DFT results

hybrid DFT (HSE06) run on AlB2-type HfB2, (10-10) plane strained biaxially by +2.25% finished: average volume per atom = 10.3 Å³/atom [observed: unstrained HfB2 (P6/mmm): volume = 9.90 Å³/atom (diffraction)]
DFT-PBEsol run on RbBa2AgBr6 [R3] finished: average volume per atom = 38.1 Å³/atom
AM05+U run on Ba2Zn2Sb2O [P6_3/mmc] finished: me* = 0.25 m0
LDA+U+SOC run on YOs2Si2 [I4/mmm] finished: calculated energy gap = 0.00 eV
DFT (LDA) run on Cs2TeO4 [I-42m] finished: incompressibility = 17 GPa
SG4 run on NiAs-type BaO [P63/mmc], +1.2% uniaxial strain along [1-100] finished: average volume per atom = 19.9 Å³/atom
r2SCAN+rVV10 run on GeSbTe3 [P2_1/m], 0.5 GPa finished: calculated energy gap = 0.00 eV
DFT-PBEsol run on C54 TiGe2 [Fddd] finished: N(E) within ~0.2 eV of EF = 0.360 states/eV per atom
DFT-PBEsol run on Mg4GeSiO8 [P3m1] finished: C13 = 62.54 GPa, C33 = 328.5 GPa, C44 = 69.59 GPa, polycrystalline Poisson's ratio ν (Hill average) = 0.265, isotropic aggregate VP = 7.489 km/s, transverse sound velocity vt of the polycrystalline aggregate = 4.237 km/s
BEEF-vdW run on Al6MoWCo4 [I4/mmm] finished: total magnetic moment per atom = 0.10 μ_B/atom
RPA@r2SCAN run on Hf2ZrTaN4 [P3m1] finished: E_f = -1.60 eV per atom
SevenNet-0 (machine-learned potential) run on TaO [Fm-3m] finished: average volume per atom = 11.4 Å³/atom [observed: volume = 10.50 Å³/atom (diffraction)]